[DFT (PBEsol)] tetragonal HfPt₇ [I4/mmm]: volume = 15.4 Å³ per atom
[SCAN] trigonal PbSbAsO₆ [P312]: computed smallest direct gap = 3.040 eV
[MACE-MPA-0+D3(BJ) (machine-learned potential)] orthorhombic HfZrMoTiO₈ [P222], +1.6% uniaxial deformation along [010]: volume = 11.0 Å³ per atom
[PET-OMat-S (machine-learned potential)] SnV2Te4 [C2/m]: energy of formation = -0.28 eV per atom
[DFT-LDA] trigonal ordered Mg₀.₂₅Cd₀.₂₅Hg₀.₅Se [P3m1] (remark: doubtful: it includes the strain energy of another functional's geometry): energy of formation = -0.54 eV per atom
[PET-OMat-S (machine-learned potential)] rhombohedral Mg₂ScN [R3̄m], lattice fixed to that of Mg₂InN: bulk modulus = 69 GPa
[DFT (PBEsol)] Na2BaMnP2O8 [P-3m1]: energy of formation = -2.42 eV per atom
[MACE-MPA-0 (machine-learned potential)] trigonal ordered Mg₀.₂₅Cd₀.₂₅Hg₀.₅S [P3m1]: elastic constant C44 = 13.40 GPa, Poisson's ratio (Hill average) = 0.363, longitudinal speed of sound in a polycrystal = 3.643 km/s, transverse speed of sound in a polycrystal = 1.688 km/s, elastic Debye temperature = 191.4 K
[HSE06 hybrid DFT] TiV4Mo [Cmmm]: bulk modulus = 195 GPa
[MACE-MPA-0 (machine-learned potential)] trigonal HfWNbC₃ [P3m1]: bulk modulus = 334 GPa
[PBEsol+DMFT] monoclinic MgVF₅ [C2/c], lattice fixed to that of MgInF₅: largest lasting moment of a d shell in the paramagnet = 1.967 μB, largest instantaneous moment of a d shell = 2.070 μB
[HSE06+BSE] orthorhombic NaHS [Cmme]: binding energy of the lowest direct exciton = 1.113 eV, energy of the lowest bright exciton = 3.374 eV, refractive index at 589 nm with excitons = 2.008
[HSE06 hybrid DFT] tetragonal MnFe₅Ga₄ [P4/mmm], +3.38% shear, axes [100] and [001]: net moment = 1.80 μB per atom
[HSE06+D3] rhombohedral CAl₄Cl₆O [R3m]: volume = 27.4 Å³ per atom
[HSE06+D3(BJ)] triclinic C₅H₅NTe₃ [P1̄]: computed band gap = 0.77 eV
[r2SCAN meta-GGA] NaHSe [P21/m]: computed smallest direct gap = 3.204 eV
[DFT (PBEsol)] Y3MnO [P4/mbm] (remark: without LO-TO splitting): top optical phonon = 389 cm⁻¹
[HSE06 hybrid DFT] tetragonal ordered Mg₀.₂Cd₀.₄Hg₀.₄Te [I4̄m2], -1% uniaxial deformation along [001]: lattice constant a = 4.650 Å, lattice constant c = 32.32 Å, density = 6.123 g/cm³, mean distance to the nearest neighbour = 2.826 Å, shortest distance from Te to its first shell of neighbours = 2.797 Å, longest distance from Te to its first shell of neighbours = 2.844 Å
[WC] orthorhombic Ag₂ZnGeSe₃Te [Amm2] (remark: doubtful: it includes the strain energy of another functional's geometry): energy relative to the Cm order = 27.93 meV/atom
[DFT-LDA] rhombohedral Ti₂CoNiSi₂ [R3m]: density of states within about 0.2 eV of the Fermi level = 0.693 states/eV per atom
[MS2] rhombohedral ordered In₀.₂₅Ga₀.₇₅N [R3m], +1.5% shear, axes [0001] and [11̄00]: computed band gap = 0.55 eV [observed: In0.25Ga0.75N (alloy, P63mc): band gap = 2.55 eV (film, 105 nm, 295 K, optical transmission)]
[GAM] cubic NbMn₄Co [F4̄3m] (remark: doubtful): energy of formation = 0.27 eV per atom
[MACE-MPA-0 (machine-learned potential)] trigonal CdPtF₆ [P3̄1c]: lowest optical phonon at the zone centre (negative if imaginary) = 63.42 cm⁻¹
[DFT (PBEsol)] Co8Ag [I4/mmm]: density of states within about 0.2 eV of the Fermi level = 0.980 states/eV per atom, spin polarisation near the Fermi level = -67.90 %, largest spin moment on one atom = 1.634 μB
[rVV10] Ag8CuSn3 [P3m1]: computed band gap = 0.00 eV
[SG4] hexagonal ordered CaZnGe₀.₅Sn₀.₅ [P6̄m2]: energy of formation = -0.50 eV per atom
[HSE06 hybrid DFT] triclinic AlSe₂ [P1]: computed band gap = 2.06 eV
[DFT (PBEsol)] orthorhombic Sc₆NiZn₅ [Immm]: volume = 17.5 Å³ per atom
[rVV10] triclinic C₆H₄F₄Br₂N₂ [P1̄], lattice fixed to that of C₆H₄F₄I₂N₂ (remark: doubtful): hole mass (harmonic mean over directions) = 2.291 m_e
[DFT (PBEsol)] tetragonal YHf₂Co₃ [P4/mmm]: spin polarisation near the Fermi level = -8.33 %, magnetocrystalline anisotropy per volume (positive for an easy axis) = -0.335 MJ/m³
[DFT (PBEsol)] tetragonal Ta₃TiW₂Pt₂ [I4mm]: density of states within about 0.2 eV of the Fermi level = 0.775 states/eV per atom
[LAK] cubic NbCo₂Ag [Fm3̄m]: reflectance at 589 nm = 55.71 %, refractive index at 589 nm = 4.196, extinction coefficient at 589 nm = 3.301, refractive index at 193 nm = 1.072, extinction coefficient at 193 nm = 1.821